ordered Sc0.125Al0.875N in Cm was studied in derived from a search for surface states (r²SCAN), where its share of the crystal's semilocal gap that the face keeps equals 50 %.
Lu3Au3Sb4 in I-43d was studied in DFT (PBEsol), where its bulk modulus equals 93 GPa.
Within r²SCAN+rVV10, Au2SiS3 in C222 is found to have a density of 6.03 g/cm³, an energy above competing phases of 80 meV/atom and a cohesive energy of 3.94 eV/atom.
Within r2SCAN meta-GGA, BaCo2Al9 in P6/mmm is found to have a net moment of 0.00 μB/atom.
the Li4CuGa2SbS8 (130) surface in Pmn2_1 was studied in r²SCAN+rVV10 (remark: perhaps lowered by a distortion), where its surface energy equals 0.50 J/m2.
LiBiSe2 in R-3m was studied in r²SCAN+rVV10, where its density equals 6.51 g/cm³, its energy above competing phases equals -21 meV/atom and its cohesive energy equals 3.22 eV/atom.
NiGaF7 in P2_1/c was studied in r²SCAN+rVV10, where its calculated band gap equals 0.35 eV.
Within r2SCAN meta-GGA, B1 ZnS is found to have a volume of 16.2 Å³/atom. When ZnS (16-layer polytype, P63mc) is measured, the volume is 19.78 Å³/atom (diffraction).